First-principles data

YCu [Pm-3m] | PET-OMAD-S (machine-learned potential) | volume 20 Å³/atom
triclinic Mg4Zn2Te3S3 [P1, #1] | DFT-r2SCAN | hole mass (harmonic mean over directions) 0.609 m_e
monoclinic K2ThI2Br4 [C2/m, #12] | RS-DDH | computed band gap 6.2 eV
monoclinic C2HgN2S2 [C2/m, #12], under 2 GPa pressure | rVV10 | volume 18 Å³/atom; vs expt.: C2HgN2S2 (C2/m) at ambient pressure: volume 20.12 Å³/atom (diffraction)
monoclinic CaClI [C2/m, #12], +1.5% [001] uniaxial strain | evGW0@r2SCAN (remark: doubtful: the step to a band edge, which was taken from another method's bands, may not hold here) | computed band gap 6.8 eV
cubic barium titanium niobium oxide (Ba2TiNbO6) [Fm-3m, #225], under 2 GPa pressure | r2SCAN+D3(BJ)-ATM | density of states within about 0.2 eV of the Fermi level 0.216 states/eV per atom
MgGaAlSeS2Te [P1] | vdW-DF3-opt2 | energy of formation -0.9 eV/atom
ScInAlN3 [P3m1], +2% biaxial strain in the (0001) plane, other dimensions held | OFR2 | computed smallest direct gap 2.268 eV